MS2 gives H$_{12}$CuSnN$_{2}$O$_{6}$ (P-1) (+3% biaxial strain in the (100) plane, other dimensions held) a m$_{e}$* of 3.92 m₀.

DFT-PBEsol gives a nanosheet of Mg$_{2}$FeO$_{6}$ an average nearest-neighbour interatomic distance of 1.882 Å, a height difference Δz between the highest and lowest atoms of 1.875 Å, a lattice parameter a of 5.238 Å and a Mg-site bond length averaged over the 6 nearest neighbours of 2.064 Å.

DFT-PBEsol predicts that Hf3ZrO8 (Amm2) (+3% uniaxial strain along [001]) has a lattice parameter a of 3.551 Å, a b lattice parameter of 7.098 Å, a c-axis lattice parameter of 10.59 Å, a density of 9.388 g/cm^3, an average nearest-neighbour interatomic distance of 2.049 Å and a distance from zirconium to the closest atom in its first coordination shell of 2.060 Å.

PBE+D3(BJ) gives CaHg$_{2}$P$_{2}$ (I4/mmm) (on the lattice of CaHg2As2) a near-Fermi-level density of states (DOS, window half-width ≈ 0.2 eV) of 0.433 states/eV per atom.

WC predicts that spinel MgCo$_{2}$O$_{4}$ (started as I41/amd) (remark: doubtful: it includes the strain energy of another functional's geometry) has a structural energy difference relative to the Pmmn form of -47.81 meV atom⁻¹.

DFT-PBE gives MgGeN2 (P3m1) (-1.6% uniaxial strain along [0001]) a mean atomic volume of 12.2 Å³/atom.

GW (G0W0 from LDA) predicts that wurtzite MgO (P63mc) has a calculated direct gap E$_{g}$,dir of 5.952 eV. In the lab, MgO (rocksalt, Fm-3m) shows a band gap of 7.77 eV (300 K).

DFT-HSE06 predicts that hexagonal diamond Si has a calculated band gap of 1.00 eV. Measurements on it find a band gap of 1.2 eV (4-layer polytype, optical transmission).